At the r2SCAN level, the NiAl(10-10) surface (R-3m) (4.7 Å thick film) shows a work function Φ of 4.38 eV. Experiment gives NiAl (Pm-3m) a work function of 4.8 eV (single crystal, (110) face).